Simulation summary

Crystal & Space group & Case & Theory & Result & experiment \\
\hline
La$_4$AsP$_2$ & #36 & - & r2SCAN & net magnetization 0.10 μ_B/atom & - \\
Yb2In & Pnma & - & r2SCAN & B$_0$ 36 GPa & - \\
Na$_7$CuF$_9$ & #160 & - & r2SCAN & largest local moment 0.74 μ_B; saturation magnetization 0.00 T; lowest energy among non-FM spin configurations, referenced to FM -2 meV per magnetic atom & - \\
KYCd$_2$Te$_4$ & #164 & - & HSE06 & theoretical VBM–CBM gap 1.97 eV & - \\
CoAlO2(OH)2 & P21/m & - & HSE06 & theoretical VBM–CBM gap 4.09 eV & - \\
Fe2O3 & Cm & - & r2SCAN & ρ 4.83 g/cc & Fe2O3 (haematite, R-3c): density = 5.3 g/cm³ (specific gravity) \\
Cs2RbAs7 & P1 & - & HSE06 & theoretical minimum direct energy gap 1.80 eV & - \\
Rb$_2$Ag$_2$ZrS$_4$ & #21 & - & r²SCAN+rVV10 & ρ 4.16 g/cc; energy above the lowest-energy combination of other phases 17 meV per atom; atomization energy per atom 4.11 eV per atom & - \\
SiH2F2 & P-43m & - & rev-vdW-DF2 & mean atomic volume 16.2 Å³/atom & - \\
Sr$_2$As & #166 & - & r2SCAN & ρ 3.07 g/cc; atomization energy per atom 3.20 eV per atom; N(E$_F$) 0.501 per eV per atom & - \\
CsTlMnCl$_6$ & #216 & - & PBE+U & net magnetization 0.00 μ_B/atom & - \\
La$_2$Os$_2$I & #194 & - & r²SCAN+rVV10 & largest local moment 0.17 μ_B; saturation magnetization 0.07 T; absolute DOS spin polarization at E$_F$ 1 % & - \\
KHF$_2$ & #36 & - & a switching path (energies and Berry phases in r²SCAN) & intrinsic ferroelectric switching field E$_{sw}$ 54.2 MV/cm & - \\
Li$_2$B$_2$Se$_5$ & #15 & - & r2SCAN & ρ 4.27 g/cc; energy above the lowest-energy combination of other phases -8 meV per atom; atomization energy per atom 3.74 eV per atom & - \\
LiVF$_3$ & #148 & - & r²SCAN+U & net magnetization 0.00 μ_B/atom & - \\
BaPdTe & #194 & - & r2SCAN & ΔE$_f$ -1.36 eV per atom & - \\
BaSr$_5$O$_6$ & #65 & - & r2SCAN & mean atomic volume 17.9 Å³/atom & - \\
CaNb$_2$O$_4$ & #7 & - & r2SCAN & mean atomic volume 12.7 Å³/atom & CaNb2O4 (Pbcm): volume = 12.55 Å³/atom (diffraction) \\
GdFeNi$_5$Si$_4$ & #38 & - & r2SCAN & ρ 7.43 g/cc; energy above the lowest-energy combination of other phases 29 meV per atom; atomization energy per atom 5.20 eV per atom; N(E$_F$) 0.54 per eV per atom & - \\
LaB$_3$O$_6$ & #173 & - & r2SCAN & ΔE$_f$ -2.85 eV per atom & - \\
NaReGe$_4$ & #140 & - & r2SCAN & mean atomic volume 20.7 Å³/atom & - \\
CsMgAlSb$_2$ & #156 & spin-paired calculation & r²SCAN+rVV10 & ρ 4.22 g/cc; atomization energy per atom 2.91 eV per atom & - \\
MnRe2O8 & Cm & - & r²SCAN+U & ρ 3.72 g/cc; energy above the lowest-energy combination of other phases 69 meV per atom & MnRe2O8 (phase not stated): density = 5.12 g/cm³ \\
Li5MnN4 & P-4m2 & - & r2SCAN & mean atomic volume 9.8 Å³/atom & - \\
Co & #164 & - & PBE & ΔE$_f$ 0.01 eV per atom & Co (face-centered cubic, Fm-3m): formation enthalpy = 0.11 kcal/mol (298 K, relative to hexagonal Co) \\
YRu2B2C & I4/mmm & (114) surface & r2SCAN & surface energy per unit area 1.85 J m-2 & - \\
SnTa4Te4 & P4/mcc & - & r²SCAN+rVV10 & ΔE$_f$ -0.09 eV per atom & - \\
Cs$_3$CoF$_6$ & #225 & - & r2SCAN & B$_0$ 38 GPa & - \\
Al4Si2C5 & R-3m & no spin & r2SCAN & mean atomic volume 11.0 Å³/atom & - \\
Ga$_2$SnAs$_2$Se & #160 & - & r2SCAN & ΔE$_f$ -0.36 eV per atom & - \\
CoZrF$_6$ & #2 & - & PBEsol+U+V & d-projected weight at the valence-band maximum (VBM) within PBEsol+U+V 50 %; average U value from linear response theory 7.78 eV; metal–ligand Hubbard ⟨V⟩ (LR) 1.24 eV & - \\
Cs$_2$PaF$_7$ & #59 & - & r2SCAN & mean atomic volume 23.0 Å³/atom & Cs2PaF7 (C2/c): volume = 18.07 Å³/atom (100 K, diffraction) \\